Computed values

rev-vdW-DF2 gives L12 AuCu3 [#221] a ΔHf of -0.05 eV per atom. When AuCu3 (Pm-3m) is measured, the formation enthalpy is -29 kJ/mol, or -0.074 eV/atom (320 K).

WC gives KLa2NbO6 [R3] a ΔHf of -3.05 eV per atom.

r²SCAN+SOC gives Ta3Nb3In2 [I4mm] a ΔHf of -0.05 eV per atom.

HSE06 gives Sr2TiNbO6 [#225] (remark: doubtful: it includes the strain energy of another functional's geometry) a ΔHf of -3.14 eV per atom.